First-principles data

Compound & Space group & Case & Functional & Result & lab value \\
\hline
beta-NaFeO2-type MgSiN2 & - & ε_biax = -2% in the (100) plane & DFT (PBEsol) & lattice constant a 5.357 Å; lattice constant b 6.341 Å; lattice constant c 4.894 Å; density 3.213 g/cm³; mean distance to the nearest neighbour 1.811 Å; shortest distance from Si to its first shell of neighbours 1.723 Å & MgSiN2 (Pna21): a = 5.282, b = 6.459, c = 4.986 Å (293 K, powder XRD, on the paper's own axes); unstrained MgSiN2 (Pna21): density = 3140 kg/m³ (ceramic, 300 K) \\
Hf3SnO8 & Amm2 & uniaxially strained by -0.75% along [001] & DFT (PBE) & lattice constant a 3.576 Å; lattice constant b 7.240 Å; lattice constant c 10.54 Å; density 9.517 g/cm³; mean distance to the nearest neighbour 2.052 Å; shortest distance from Sn to its first shell of neighbours 2.051 Å & - \\
WAg & Pm-3m & at 2 GPa & DFT (PBE) & lattice constant a 3.203 Å; density 14.73 g/cm³; mean distance to the nearest neighbour 2.774 Å; shortest distance from W to its first shell of neighbours 2.774 Å; longest distance from W to its first shell of neighbours 2.774 Å; change in volume -0.962 % & - \\
CoInO3 & R32 & pressure: 4 GPa & DFT (PBEsol) & lattice constant a 5.175 Å; lattice constant c 13.27 Å; density 7.178 g/cm³; mean distance to the nearest neighbour 1.950 Å; mean distance from the Co site to its 6 nearest neighbours 1.924 Å & - \\
BiAsPI & P3m1 & - & DFT (PBEsol) & lattice constant a 3.835 Å; lattice constant c 24.64 Å; density 7.012 g/cm³; mean distance to the nearest neighbour 2.817 Å; shortest distance from I to its first shell of neighbours 3.162 Å; longest distance from I to its first shell of neighbours 3.835 Å & - \\
SiO2 & P1 & - & DFT (PBEsol) & lattice constant a 4.951 Å; lattice constant b 7.131 Å; lattice constant c 7.137 Å; density 1.913 g/cm³; mean distance to the nearest neighbour 1.631 Å; shortest distance from Si to its first shell of neighbours 1.620 Å & density = 2.281 g/cm³ (α-tridymite, triclinic (pseudo-orthorhombic)) \\
TaOS & Pmn2_1 & pressure: 1.5 GPa & DFT (PBEsol) & lattice constant a 3.094 Å; lattice constant b 5.634 Å; lattice constant c 5.187 Å; density 8.411 g/cm³; mean distance to the nearest neighbour 2.107 Å; shortest distance from S to its first shell of neighbours 2.355 Å & - \\
TaVO5 & P2_1/m & ε_biax = +2.4% in the (001) plane & PBE+D3(BJ) & lattice constant a 6.631 Å; lattice constant b 3.844 Å; lattice constant c 6.845 Å; density 5.937 g/cm³; mean distance to the nearest neighbour 1.803 Å; shortest distance from O to its first shell of neighbours 1.585 Å & - \\
Ga6AlN7 & C2/m & - & DFT (PBE) & lattice constant a 9.488 Å; lattice constant b 4.239 Å; lattice constant c 6.709 Å; density 6.755 g/cm³; mean distance to the nearest neighbour 2.099 Å; β of the conventional cell 98.12 ° & - \\
MgZn3O4 & Pm & - & DFT (PBE) & lattice constant a 5.269 Å; lattice constant b 3.297 Å; lattice constant c 5.685 Å; density 4.783 g/cm³; mean distance to the nearest neighbour 1.995 Å; β of the conventional cell 90.01 ° & - \\
GaAlSb2 & R3m & uniaxially strained by -4.5% along [11-20] & DFT (PBEsol) & lattice constant a 4.341 Å; lattice constant c 21.45 Å; density 4.996 g/cm³; mean distance to the nearest neighbour 2.626 Å; shortest distance from Al to its first shell of neighbours 2.630 Å; longest distance from Al to its first shell of neighbours 2.669 Å & - \\
InGaAlSb3 & P3m1 & ε_biax = -3.6% in the (0001) plane & DFT (PBEsol) & lattice constant a 4.261 Å; lattice constant c 11.07 Å; density 5.500 g/cm³; mean distance to the nearest neighbour 2.645 Å; shortest distance from Ga to its first shell of neighbours 2.624 Å; longest distance from Ga to its first shell of neighbours 2.644 Å & - \\
Sm4FeIn & F-43m & - & DFT (PBE) & lattice constant a 13.72 Å & - \\
GeSi3 & P-4m2 & - & DFT (PBE) & lattice constant a 3.919 Å; lattice constant c 5.541 Å; density 3.062 g/cm³; mean distance to the nearest neighbour 2.390 Å & - \\
MgEu5Sb3 & P6_3/mcm & - & PBE+U & lattice constant a 9.786 Å; lattice constant c 7.078 Å & - \\
AgTl4 & Im-3m & pressure: 2 GPa & DFT (PBEsol) & lattice constant a 6.560 Å; density 10.89 g/cm³; mean distance to the nearest neighbour 2.840 Å; mean distance from the Ag site to its 8 nearest neighbours 2.840 Å & - \\